Computed values

otavite (cadmium(II) carbonate) | PBEsol | mean atomic volume 11.5 Å^3/atom [measured: volume = 11.39 Å³/atom (diffraction)]
elemental silver (space group C2/m) | EAM (force field) | mean atomic volume 17.1 Å^3/atom [measured: Ag (Fm-3m): volume = 17.06 Å³/atom (diffraction)]
W2S3Se (space group P3m1) | GFN1-xTB (tight binding) | theoretical band-gap energy 1.57 eV
PtAu (space group P4/mmm), SL with (m, n) = (3, 3) | PBE | unscreened plasma energy averaged over polarisation directions 5.537 eV | in-plane Drude plasma frequency 5.954 eV | free-carrier plasma energy in the c direction 4.589 eV | product of resistivity and electron mean free path, averaged over directions 8.030 10⁻¹⁶ Ω m² | ρ0λ within the basal plane 6.890 10⁻¹⁶ Ω m² | ρλ along the c-axis 12.00 10⁻¹⁶ Ω m²
PbSnSTe (space group P4/mmm) | LDA | mean atomic volume 28.3 Å^3/atom
InGaNAs (space group P3m1) | WC | mean atomic volume 19.3 Å^3/atom
lead dibromide, nanosheet, bilayer, parallel stacking, Br above subsurface Br | rev-vdW-DF2 | E_vac − E_CBM 4.50 eV
HfZr2MoC4 (space group Cm) | SCAN (remark: doubtful: it includes the strain energy of another functional's geometry) | E_form -0.32 eV per atom